First-principles data

* GaInP2 (P3m1, trigonal), at 6 GPa: PW91 calculated band gap 0.95 eV; vs measured: GaInP2 (alloy, F-43m) at ambient pressure: band gap = 1.9 eV (295 K)
* Si6TaTiV (P2, monoclinic): SCAN volume 13.6 Å³/atom
* CuOsZr2 (P4/mmm, tetragonal): PBE volume 17.6 Å³/atom
* CaF2 (Fm-3m): PBEsol+D3(BJ) calculated band gap 7.34 eV; vs measured: band gap = 12.0 eV
* half-Heusler TaFeSb (F-43m), +1.5% uniaxial strain along [110]: LDA (remark: doubtful) mean electron mass 0.34 m_e
* fluorite-type PtGa2 (Fm-3m): PBE (remark: without LO-TO splitting) top optical phonon 162 cm-1
* MgO6Si2Zn (R3, rhombohedral): r2SCAN energy of formation -2.67 eV/atom
* Mg3S2Se (P-3m1, trigonal), +2% (11-20) biaxial strain, out-of-plane dimension fixed: LDA static permittivity 17.6
* 33R-SiC (R3m): PBEsol energy of formation -0.27 eV/atom; vs measured: SiC (cubic, F-43m): formation enthalpy = -65 kJ/mol
* Al2GeO7Si (Cm, monoclinic), +1% (001) biaxial strain, out-of-plane dimension fixed: r2SCAN mean electron mass 0.45 m_e
* AsBa2O6V (Pm, monoclinic), in the Ba2SbVO6 lattice: PBEsol (remark: doubtful: the k-mesh, or the interpolation on it, may be too coarse) largest spin moment on one atom 0.396 μB
* InN6Sc4Y (Cm, monoclinic), under uniaxial strain of -4.5% in the [010] direction: PBEsol calculated band gap 0.48 eV